Task: estimate the HSE06+BSE result for Mg2PN3 (space group Cmc21).
Answer: binding energy of the first direct exciton 0.629 eV and refractive index n at 589 nm with electron-hole interaction 2.127

Task: estimate the PET-MAD-S 1.6+D3(BJ) (machine-learned potential) result for Sr4CuAuBi2 (space group P4/nmm, #129) (2/2 superlattice).
Answer: VRH shear modulus G 16.90 GPa, Young's modulus E in the Hill approximation 43.41 GPa, Poisson's ratio from the Hill-averaged bulk and shear moduli 0.284, v_L (polycrystal) 2.844 km s⁻¹, polycrystalline transverse sound velocity 1.561 km s⁻¹ and θ_D from the mean sound velocity 165.3 K

Task: estimate the BLYP result for RuBi (space group Pnma, #62) (remark: doubtful: it includes the strain energy of another functional's geometry).
Answer: ΔE_f 0.54 eV/atom

Task: estimate the r2SCAN result for Zr6Ga2CN (space group C2/m, #12) (1/1 superlattice).
Answer: atomic volume 17.5 Å3/atom

Q: What does MACE-MPA-0 (machine-learned potential) give for 2H-copper(I) gallium oxide?
A: The atomic volume is 11.5 Å3/atom.
Experiment gives CuGaO2 (R-3m) a volume of 11.32 Å³/atom (diffraction).

Task: estimate the LDA result for a sheet of Te2As2S (double layer, interlayer rotation 180°, Te at the S top site).
Answer: E_vac − E_CBM 4.34 eV

Q: What does PET-OMat-S (machine-learned potential) give for TiFeIrGa (space group F-43m, #216)?
A: The VRH shear modulus G is 100.6 GPa, the Young's modulus E in the Hill approximation is 258.5 GPa, the elastic stiffness coefficient c11 is 317.9 GPa, the elastic stiffness coefficient c12 is 141.0 GPa, the elastic stiffness coefficient c44 is 109.7 GPa and the Poisson's ratio from the Hill-averaged bulk and shear moduli is 0.284.

Task: estimate the PBEsol result for Y2CrFeIn (space group Pmma, #51) (2/2 superlattice).
Answer: K_0 84 GPa

Q: What does r²SCAN+D3(BJ) give for a sheet of InGaSSe2?
A: The a is 3.877 angstrom, the mean nearest-neighbour distance is 2.425 angstrom and the out-of-plane distance between the outermost atoms is 6.270 angstrom.

Task: estimate the PBEsol result for BaPbTi2S6 (space group P4/mmm, #123) (1/1 superlattice).
Answer: atomic volume 21.1 Å3/atom

Q: What does HSE06 give for ZnSiSbAs (space group I212121, #24) (1/1 superlattice)?
A: The atomic volume is 24.5 Å3/atom.

Task: estimate the HSE06 result for AlInGa2As4 (space group Pm, #6) (1/1 superlattice).
Answer: mean separation ⟨d⟩ between indium and its 4 closest neighbors 2.589 angstrom and mean separation ⟨d⟩ between aluminum and its 4 closest neighbors 2.470 angstrom

Task: estimate the HSE06 result for Ca2Al2Ga2SnGe (space group Cmmm) (1 + 1 superlattice).
Answer: average DOS within approximately ±0.4 eV of the Fermi level 0.342 states/eV per atom

Q: What does PBEsol give for gamma-titanium monoaluminide?
A: The calculated VBM–CBM gap is 0.00 eV.
Experimentally, TiAl (phase not stated) has a band gap of 0 eV (metallic, no gap).

Task: estimate the PBEsol result for U2CuAuSn2 (space group P-3m1, #164) (2/2 superlattice).
Answer: total magnetic moment per atom 0.87 μB/atom

Task: estimate the PET-MAD-S 1.6 (machine-learned potential) result for Sc3Cu2 (space group P-3m1, #164).
Answer: atomic volume 19.5 Å3/atom